Q: What does LDA give for an AsGaTa(001) slab (space group C2) (18.0 Å thick film)?
A: The density of states N(E) averaged over approximately E$_F$ ± 0.2 eV is 0.508 states/eV per atom.

Task: estimate the rev-vdW-DF2 result for a sheet of Ga2TeSe (space group R3m) (3 layers) (remark: doubtful).
Answer: E$_{vac}$ − E$_{VBM}$ 4.66 eV

Q: What does revPBE give for a CsMn$_2$P$_2$(101) slab (space group I4/mmm) (3.6 Å thick film)?
A: The calculated E$_g$ is 0.00 eV.

Q: What does PBE give for TaNbN2 (space group C2) (remark: doubtful)?
A: The electron band mass is 0.48 m0.

Task: estimate the PBEsol result for CuSb$_3$Zr$_2$ (space group P$\bar{4}$m2).
Answer: cell length a 3.870 Å, c-axis length 8.575 Å, ρ 7.903 g/cm^3, mean NN distance 2.861 Å and average bond length from Cu to its 8 closest atoms 2.849 Å
In the lab, it shows a = 3.94, c = 8.697 Å (diffraction).

Q: What does PBEsol give for Ge substituting for Al in RbKAl2F8 (space group Cmmm) (1 in 4)?
A: The cell length a is 7.340 Å, the lattice parameter b is 7.343 Å, the c-axis length is 6.284 Å, the ⟨d$_{NN}$⟩ (dopant site, 6-fold coordination) is 1.969 Å and the volumetric strain based on volume per atom is 4.705 %.

Q: What does LDA give for the (010) surface of baddeleyite (zirconium dioxide) (10.4 Å thick film)?
A: The E$_{vac}$ − E$_{VBM}$ is 3.93 eV.

Q: What does PET-OMat-S (machine-learned potential) give for platinum on a lattice site in silver (1 out of 27)?
A: The energy of substitution is -0.10 eV.